crystal; symmetry; system; functional; remark; volume [Å³/atom]; expt.
tetragonal CPb2SiSn4; I-4, #82; -; SG4; -; 27.8; -
hexagonal C5Ti4W; P-6m2, #187; -; DFT-r2SCAN; -; 10.7; -
monoclinic O2Ru2S4Sr; C2, #5; -1% biaxial strain in the (001) plane; MACE-MPA-0 (machine-learned potential); doubtful: it relaxed to a cell whose proportions differ from the given one's by over 8%; 19.1; -
BaSr3Cl4Br4; I4mm; -; DFT-r2SCAN; -; 32.3; -
Ge3Si6C; R3m; -; DFT-r2SCAN; -; 18.9; -
half-Heusler AsCoTi; F-43m, #216; -; PET-OMat-S+D3(BJ) (machine-learned potential); -; 14.2; -
CaWS4; I41/a; -; DFT-HSE06; -; 24.6; -
cubic LiRb2Sb; F-43m, #216; -; DFT-HSE06; -; 34.3; -
Nb4GeC2Sb; P-6m2; -; optB88-vdW; -; 15.3; -
monoclinic Si; P2_1/m, #11; at 8 GPa; rVV10; -; 19.5; Si (Fd-3m) at ambient pressure: volume = 20.02 Å³/atom (diffraction)
trigonal CrCu2O2; P-3m1, #164; -; DFT-r2SCAN; not the ground state; 11.1; -
tetragonal CoCrPd2; P4/mmm, #123; -; DFT-HSE06; doubtful: it relaxed to a cell whose proportions differ from the given one's by over 8%; 14.7; -
tetragonal CuPd3Sc4; P4/mmm, #123; -; DFT-PBEsol; -; 17.2; -
CsNaS2; Imm2; -; DFT-PBEsol; -; 35.6; -
Mn4GaC; I422; -; DFT (LDA); "not the ground state; doubtful"; 9.8; -
bromellite (BeO); -; +0.75% biaxial strain in the (11-20) plane; DFT (LDA); -; 6.8; unstrained BeO (P63mc): volume = 6.90 Å³/atom (diffraction)